DFT-PBE predicts that Si [Ia-3] (-2% biaxial strain in the (001) plane) has a theoretical density of 2.605 g/cm3, an average nearest-neighbour interatomic distance of 2.340 Å, a distance from silicon to the closest atom in its first coordination shell of 2.340 Å, a longest center-to-vertex distance in the Si coordination polyhedron of 2.377 Å and an out-of-plane strain ε_⊥ for the (001) orientation of 0.975 %. Measurements on Si (Si-III (gamma), cubic, Ia-3) find a density of 2.559 g/cm³ (metastable, after pressure release).
DFT-PBEsol gives Al5NP3As [Imm2] an electron effective mass m* of 0.27 m0.
DFT-PBEsol gives Mg10AlAs [Amm2] (+2.4% strain applied along the [010] axis) (remark: doubtful) a strain energy E_s of 2.025 meV atom⁻¹.
non-SCC DFTB (tight binding) predicts that α-quartz silica [P3221] (+2% biaxial strain parallel to (0001)) (remark: without LO-TO splitting) has a highest optical phonon frequency at Γ of 1188 cm^-1. Measurements on unstrained SiO2 (P3221) find a highest zone-centre phonon of 1157 cm⁻¹ (1.5 K, infrared reflectivity fit).
HSE06@PBE predicts that GeSiO4 [P63] (-2% biaxial strain parallel to (0001)) has a theoretical minimum direct band gap of 6.251 eV.
DFT (LDA) predicts that zinc-blende aluminum phosphide [F-43m] has a theoretical minimum direct band gap of 3.204 eV. Experiment gives it a smallest direct gap of 3.6 eV (298 K).
RPBE+D3 gives kesterite CZTSe [I-4] a theoretical E_gap of 0.0 eV. When it is measured, the band gap is 1.05 eV (kesterite, direct, at zone centre, diffuse reflectance and transmission).
r2SCAN+D3(BJ) gives BiSbTe3 [R3m] (remark: doubtful: it includes the strain energy of another functional's geometry) an E_f of -0.2 eV/atom.
DFT-PBEsol gives an atomically thin sheet of As2Sb2S3Te2Se (remark: doubtful) an ionisation energy of 5.0 eV.
GFN1-xTB (tight binding) predicts that Pb4SSeTe2 [C2] has an average volume per atom of 28 A^3/atom.
PBE0@PBE predicts that cubic gallium nitride (+0.5% strain applied along the [111] axis) has a theoretical minimum direct band gap of 3.618 eV. In the lab, unstrained GaN (zincblende, F-43m) shows a band gap of 3.23 eV (direct, modulated photoreflectance).
r2SCAN+rVV10 predicts that GaAl3N4 [Pm] (Pm-ordered, unlike-pair fraction 38%) (remark: doubtful: it includes the strain energy of another functional's geometry) has an E_f of -1.5 eV/atom.
DFT-PBEsol predicts that KScZr2O6 [Pmm2] (under 3 GPa pressure) (remark: doubtful) has a hole effective mass (harmonic mean over directions) of 2.166 m0.
DFT-PBE predicts that H2PbNi2As2O10 [C2/m] (in the unit cell of H2PbRu2As2O10) has a net magnetization of 0.1 μB/atom.
DFT-PBEsol gives ThAu [Cmcm] an average DOS within approximately ±0.2 eV of the Fermi level of 1.066 states/eV per atom and a mean Fermi velocity ⟨v_F⟩ of 3.294 10⁵ m/s.
DFT-PBEsol gives perovskite MgGeO3 [Pnma] (-0.5% biaxial strain in the (001) plane) an average volume per atom of 9 A^3/atom. In the lab, unstrained MgGeO3 (C2/c) shows a volume of 10.88 Å³/atom (293 K, diffraction).
DFT-PBE predicts that Cu2Sb-type manganese aluminum germanide (-2% strain applied along the [001] axis) has a net magnetization of 0.6 μB/atom. When unstrained MnAlGe (Cu2Sb type, P4/nmm) is measured, the saturation moment per atom is 0.567 μB (spontaneous moment).
revTPSS gives a sheet of VCl3 (remark: not the ground state) a maximum local spin moment of 1.798 μ_B.
DFT-PBEsol predicts that YScN2 [P4/mmm] has an a-axis lattice constant of 3.315 Å, a cell length c of 4.675 Å, a theoretical density of 5.232 g/cm3 and an average nearest-neighbour interatomic distance of 2.337 Å.
PET-OMat-S (machine-learned potential) gives CoPt2Ni9 [P4/mmm] an average volume per atom of 12 A^3/atom.
DFT-PBEsol predicts that tantalum carbide [F-43m] has an average DOS within approximately ±0.2 eV of the Fermi level of 0.358 states/eV per atom, a mean Fermi velocity ⟨v_F⟩ of 6.965 10⁵ m/s, a shear modulus (VRH average) of 83.88 GPa, an E_Hill of 225.2 GPa and an E − E_rocksalt of 620.7 meV atom⁻¹. Experiment gives TaC (Fm-3m) a shear modulus of 221 GPa and a Young's modulus of 560 GPa.
DFT-PBE gives K2Na3F5 [I4/mmm] (remark: doubtful) a hole effective mass (harmonic mean over directions) of 4.207 m0.
PBE+D3(BJ) gives AuAg2In [Fm-3m] (under 3 GPa pressure) an average DOS within approximately ±0.2 eV of the Fermi level of 0.271 states/eV per atom and a mean Fermi velocity ⟨v_F⟩ of 13.19 10⁵ m/s.
PBEsol+D3(BJ)-ATM predicts that LiOH [P4/nmm] (-2.4% uniaxial strain along [110]) has a strain energy E_s of 1.199 meV atom⁻¹ and a uniaxial stress σ (positive in tension) of -1.952 GPa.